With DFT-LDA, we obtain for B20 rhenium monosilicide a DOS within ~0.2 eV of E_F of 0.637 states/eV per atom. Calculations on HgZnSe₂ (Pmc2₁, orthorhombic) with DFT (PBEsol) yield a VRH shear modulus G of 19.41 GPa, a modulus of elasticity (Hill average) of 52.25 GPa, a Hill-averaged Poisson ratio of 0.346, a polycrystalline longitudinal elastic wave velocity v_l of 3.450 km/s, a speed of sound (shear waves, polycrystal) of 1.673 km/s and a Debye temperature from elastic wave velocities of 190.5 K. Calculations on CaIrCu (Imma) with PET-OMAD-S (machine-learned potential) yield a V/N of 16.6 A^3/atom. Calculations on NaInGeO4 (I-4) with r²SCAN+rVV10 yield a conduction-band effective mass of 0.40 m_0. Calculations on Cd3ZnO4 (Pm) (+3.6% shear strain between [001] and [010]) with hybrid DFT (HSE06) yield a theoretical E_gap of 1.07 eV. Experiment gives unstrained Cd3ZnO4 (alloy, Fm-3m) an optical gap of 2.8 eV. Calculations on MgAg₂SnTe₄ (I4̄, tetragonal) with hybrid DFT (HSE06) yield a V/N of 33.8 A^3/atom. With DFT (r2SCAN), we obtain for Mg3Cu2Sn (P4/mmm) (remark: without LO-TO splitting) a highest Γ-point phonon frequency of 271 1/cm. With DFT (PBEsol), we obtain for Mn₂Fe₂PdCo (P2/m, monoclinic) (remark: doubtful) a lowest zone-center optical phonon frequency (negative if imaginary) of 109.4 1/cm. With hybrid DFT (HSE06), we obtain for BaSr₄N₂O₂ (C2/m, monoclinic) a theoretical E_g^dir of 1.411 eV. With PET-OMAD-S+D3(BJ) (machine-learned potential), we obtain for Mg2Al2Te4Se (P-3m1) (-1% uniaxial strain along [1-100]) a V/N of 26.5 A^3/atom. With DFT (PBEsol), we obtain for Pd₈Te (I4/mmm, tetragonal) (under uniaxial strain of +1% in the [001] direction) (remark: without LO-TO splitting) a highest Γ-point phonon frequency of 193 1/cm. With hybrid DFT (HSE06), we obtain for CdGa₄P₄Se (R3m, rhombohedral) (at the lattice parameters of CdGa₄As₄Se) a theoretical E_g^dir of 1.491 eV. Calculations on YNiCuZn (R3m, rhombohedral) with r²SCAN+rVV10 yield a ΔH_f of -0.31 eV atom⁻¹. With WC, we obtain for Nb₅Ni (Cmmm, orthorhombic) (under biaxial strain of +2% in the (001) plane) a DOS within ~0.2 eV of E_F of 1.067 states/eV per atom. Calculations on ScHf₃C₂S₂ (P3m1, trigonal) with optB86b-vdW yield a DOS within ~0.2 eV of E_F of 0.339 states/eV per atom. Calculations on MgHgZn2Te4 (R3m) with DFT (PBEsol) yield a hole effective mass (harmonic mean over directions) of 0.161 m_0, a VRH shear modulus G of 16.44 GPa, a modulus of elasticity (Hill average) of 43.77 GPa, a C11 of 66.92 GPa and a C12 of 33.26 GPa.